Computed values

B2NP [R3m], (11-20) surface, 8.7 Å film
functional: HSE06@PBE
computed bandgap: 1.10 eV

monoclinic Pt$_{3}$Pd$_{2}$(001) slab [C2/m], 13.1 Å film
functional: WC
computed bandgap: 0.00 eV

cubic SrTiO$_{3}$ [Pm-3m]
functional: r2SCAN
computed bandgap: 2.23 eV
experiment: band gap = 3.2 eV (bulk)

PtRu2GaAl2 [Cmmm], (100) surface, 8.5 Å film
functional: PBEsol
computed bandgap: 0.00 eV

rock-salt TiC(001) slab [Fm-3m], 6.4 Å film
functional: PBEsol
computed bandgap: 0.00 eV

β-Zr$_{2}$N$_{2}$S
functional: HSE06@PBE
computed bandgap: 1.64 eV
experiment: Zr2N2S (P63/mmc): optical gap = 2.9 eV (film, nanostructure, 99 nm, ellipsometry)

tetragonal ordered GaSb$_{0.25}$As$_{0.5}$P$_{0.25}$ [P-42m]
functional: GW (G0W0@PBE)
computed bandgap: 0.77 eV

Al3Ga3Sb2As4 [P3m1]
functional: optB88-vdW
computed bandgap: 0.00 eV

orthorhombic ordered Cd$_{0.25}$Zn$_{0.75}$Se$_{0.5}$Te$_{0.5}$ [Cmm2]
functional: HSE06@PBE
computed bandgap: 1.44 eV

tetragonal ordered Mg$_{0.5}$Cd$_{0.25}$Zn$_{0.25}$O(110) slab [P4mm], 4.4 Å film
functional: PBE
computed bandgap: 1.62 eV

orthorhombic CuSO$_{4}$ [Cmcm]
functional: PBEsol
computed bandgap: 0.00 eV

rhombohedral BiI$_{3}$, ultrathin sheet, 2 layers
functional: HSE06@PBE
computed bandgap: 3.14 eV
experiment: BiI3 (6-layer polytype, R-3): band gap = 2.8 eV (film, 1 layer, scanning tunnelling spectroscopy)

orthorhombic In$_{3}$NPAs [Imm2]
functional: PBEsol
computed bandgap: 0.00 eV

tetragonal PbTiO$_{3}$ [I4/mcm]
functional: PBE0
computed bandgap: 3.52 eV

rhombohedral PtNiTe$_{2}$ [R3m]
functional: PBEsol
computed bandgap: 0.00 eV

monoclinic W$_{2}$MoS$_{3}$Se$_{3}$ [Cm], ultrathin sheet, 2 layers
functional: vdW-DF2
computed bandgap: 1.14 eV